Computed values

1. NaRuF6 [#148]: HSE06 (remark: doubtful: it relaxed to a cell whose proportions differ from the given one's by over 8%; without LO-TO splitting) top optical phonon 686 cm-1
2. BeO [P42/mnm], +1.5% uniaxial strain along [100]: r²SCAN+D3(BJ) (remark: without LO-TO splitting) top optical phonon 1000 cm-1; vs experimental value: unstrained BeO (bromellite, P63mc): highest zone-centre phonon = 1097 cm⁻¹ (Raman)
3. Ba2MgIn3 [#8], (001)-plane biaxial strain: +1.5%, cell clamped out of plane: PBEsol (remark: without LO-TO splitting) top optical phonon 207 cm-1
4. LaGaSe2 [P21]: PBEsol (remark: without LO-TO splitting) top optical phonon 222 cm-1
5. AuPO4 [#15]: r2SCAN (remark: without LO-TO splitting) top optical phonon 1094 cm-1
6. BiBr3 [#12]: vdW-DF2 (remark: without LO-TO splitting) top optical phonon 148 cm-1
7. Al2SbAs [P4/mmm], +2.4% uniaxial strain along [110]: PBEsol (remark: without LO-TO splitting) top optical phonon 286 cm-1
8. orthorhombic CuGeO3, uniaxial strain ε = -1% along [010]: CHGNet 0.3.0+D3(BJ) (machine-learned potential) (remark: not the ground state; without LO-TO splitting) top optical phonon 700 cm-1; vs experimental value: unstrained CuGeO3 (orthorhombic, Pmma): highest zone-centre phonon = 880 cm⁻¹ (powder, 300 K, FT-Raman spectroscopy)